Computed values

Formula, Symmetry, Case, Method, Remark, Result, lab value
hexagonal Ti5CuBi3, "P63/mcm, #193", -, r2SCAN, -, crystallographic density Dx 9.18 g/cm^3; formation energy with respect to competing phases 16 meV atom⁻¹; E_coh 4.01 eV/atom; DOS at EF 0.55 per eV per atom, -
orthorhombic ScInTe3, "Cmc21, #36", -, "r²SCAN, on the structure from HSEsol, of the electrons alone, at long wavelengths", -, index of refraction computed with r²SCAN 3.082; r²SCAN-calculated refractive index anisotropy Δn 0.670, -
rhombohedral CuTl2P, "R3m, #160", -, "the bands' velocities (r²SCAN, with PBEsol's spin-orbit correction)", -, "Drude plasma frequency from r2SCAN, SOC-corrected where applicable 3.08 eV", -
BaY2Si3O10, P21/m, -, PBE0, -, volume 13.6 Å³ per atom, "volume = 13.51 Å³/atom (293 K, diffraction)"
monoclinic Y3AgAl3, "C2/m, #12", -, r2SCAN, -, crystallographic density Dx 4.55 g/cm^3; formation energy with respect to competing phases 19 meV atom⁻¹; E_coh 4.18 eV/atom; DOS at EF 0.60 per eV per atom, -
triclinic Na4SnO4, "P-1, #2", -, PBE0, -, volume 15.0 Å³ per atom, "volume = 15.05 Å³/atom (293 K, diffraction)"
rhombohedral Mg2SeS, "R-3m, #166", -, "G₀W₀@r²SCAN, with spin-orbit coupling where it matters, averaged at 300 K, over all directions", -, avg. mh* at the G0W0 level 0.663 m_e, -
C15 ScCo2, -, spin-unpolarized, r2SCAN, -, elastic shear modulus 71.6 GPa; modulus of elasticity 189 GPa, -
Y3InO6, Ia-3, gap: G0W0, "derived from HSE06, and from the Bethe-Salpeter equation (on r²SCAN's bands, from G0W0's gap), with any spin-orbit correction", -, lowest bright exciton energy (incl. any SOC shift) 4.27 eV, -
orthorhombic Ba2PtAu(001) surface, "Amm2, #38", -, r2SCAN, -, surface energy σ 0.36 J m-2, -
monoclinic Li2NiO3, "C2/m, #12", -, "HSE06 with spin-orbit coupling where it matters, at 300 K", -, HSE06 density-of-states hole mass mdh 8.40 m_e, -
monoclinic Ca2NdTaO6, "Pc, #7", -, HSE06, -, volume 13.4 Å³ per atom, -
rhombohedral SrGa2Br6, "R3, #146", -, "a photodiode's simulation (drift-diffusion, with HSE06's gap and AMSET on r²SCAN's bands)", "for evenly absorbed light, since the calculation absorbs none", photodiode 3 dB bandwidth 0.11 GHz; saturation photocurrent density 16.0 A/cm², -
tetragonal NdCdSn, "I4/mmm, #139", -, r2SCAN, -, elastic shear modulus 37 GPa; modulus of elasticity 92 GPa, -
Sr3CuMnO6, C2/c, -, Boltzmann equation in r²SCAN+U, -, "off-diagonal share of the phonon thermal conductivity at room temperature in an r2SCAN+U BTE calculation 7.49 %; mean relative phonon linewidth at room temperature (BTE, r2SCAN+U) 1.83 %", -
Nb5Se4, I4/m, -, PBEsol, -, "square-wire resistivity ρ (w = 8 nm, T = 300 K) 81.9 μΩ·cm", -
monoclinic Cu2HgGeTe3Se, "Cm, #8", -, HSE06, -, calculated direct band gap 0.39 eV, -
tetragonal Cu2ZnGeTe4(112) surface, "I-4, #82", -, r²SCAN+rVV10, -, surface energy σ 0.53 J m-2, -
rhombohedral MgNi4O8, "R-3m, #166", -, "r²SCAN+U, quasi-harmonic to first order", -, r2SCAN+U a-axis linear CTE at room temperature 5.2 ppm/°C; b-axis thermal expansion coefficient at room temperature (r2SCAN+U) 5.2 ppm/°C; c-axis thermal expansion coefficient at room temperature (r2SCAN+U) 9.8 ppm/°C, -
orthorhombic MgB4, "Pnma, #62", -, r2SCAN, -, "phonon thermal conductivity κph in the direction where it is highest, from the Boltzmann equation with r2SCAN at room temperature 17.18 W/m·K", -
cubic GdCu6O8Cl, "Fm-3m, #225", -, r2SCAN, the magnetic order is undecided, net magnetization 0.31 μB per atom, -
rhombohedral K8As2Te, "R-3m, #166", "temperature: 600, bands: hse06, carriers: electrons, doping: 19", perturbation theory (r²SCAN), -, ε∞ (AMSET input) 4.9, -
Mg2Rh3Al, P-3m1, -, r2SCAN, -, net magnetization 0.00 μB per atom, -
tetragonal Zr4CuGe, "P4/mcc, #124", -, r2SCAN, -, crystallographic density Dx 7.05 g/cm^3; formation energy with respect to competing phases 42 meV atom⁻¹; E_coh 5.51 eV/atom; DOS at EF 1.09 per eV per atom, -
trigonal Sc9Al3N2(10-10) surface, "P-3m1, #164", -, r2SCAN, -, surface energy σ 1.53 J m-2, -
monoclinic KCrV2O7(100) surface, "P2/c, #13", -, r²SCAN+U, -, surface energy σ 0.28 J m-2, -
orthorhombic Ca3ZnSi2, "Pnma, #62", -, r2SCAN, -, formation energy from the elements -0.49 eV/atom, -
tetragonal BaPd2SnAs, "I4/mmm, #139", -, r2SCAN, -, "intraband plasma energy at the r2SCAN level 4.36 eV; line resistivity at 8 nm linewidth and 300 K (square cross-section, r2SCAN) 34.8 μΩ·cm; r2SCAN electron-phonon resistivity at 77 K in the Ziman approximation 4.68 μΩ·cm; r2SCAN Drude scattering time τ at room temperature 10.7 fs; phonon-limited temperature coefficient of resistivity α (300 K) 0.348 % per K; resistivity ratio of the least conductive to the most conductive direction at the r2SCAN level 2.59", -
AgCuZnSiTe4, I-4, -, HSE06+D3, -, formation energy from the elements -0.19 eV/atom, -
triclinic Cu3Mo2O8(OH)2, "P-1, #2", -, r²SCAN+U, -, MFP above which phonons contribute half of κL at room temperature from the Boltzmann transport equation with r²SCAN+U 12.7 nm; four-phonon scattering fraction for heat-carrying modes at room temperature from the Boltzmann transport equation with r2SCAN+U 22.7 %, -
hexagonal LaMgGa, "P-62m, #189", -, r²SCAN+rVV10, -, elastic shear modulus 38 GPa; modulus of elasticity 92 GPa, -
scheelite-type HfGeO4, -, -, r2SCAN, -, "αV/3 at room temperature (r2SCAN, full QHA) 4.8 ppm/°C; fraction of the positive contribution to thermal expansion canceled by modes with negative Grüneisen parameters at room temperature (r2SCAN) 0.00 %", -